DFT results

formula  symmetry  system  method  remark  result  experimental value
hexagonal NbNaS2  No. 194  -  PET-MAD-S 1.6 (machine-learned potential)  -  lowest optical phonon at the zone centre (negative if imaginary) 56.98 cm⁻¹  -
tetragonal CdP2  No. 98  -  PBE  -  theoretical smallest direct gap 1.517 eV  CdP2 (P43212): band gap = 2.06 eV (single crystal, 300 K)
tetragonal CoCdO3  No. 123  -  PBE+U  -  magnetic moment 0.5 μB/atom  -
Na3In2CoO6  C2/m  -  r2SCAN  doubtful  hole mass (harmonic mean over directions) 4.142 m_e  -
monoclinic Zr5Hf2N7  No. 12  +1.2% isotropic strain within the (010) plane  PBEsol  -  longest distance from N to its first shell of neighbours 2.333 Å; strain normal to the (010) plane -0.862 %  -
monoclinic SnGe3Si2N8  No. 6  [001]–[010] shear strain: +3%  PBE+D3  -  electron effective mass 0.29 m_e  -
orthorhombic NiPd2Pt  No. 25  -  r2SCAN+rVV10  -  magnetic moment 0.5 μB/atom  -
orthorhombic SiO2  No. 40  +2% biaxial strain in (100), no Poisson relaxation  Vashishta (force field)  -  energy relative to the unstrained cell 2.323 meV/atom; mean in-plane stress, positive in tension 1.213 GPa  -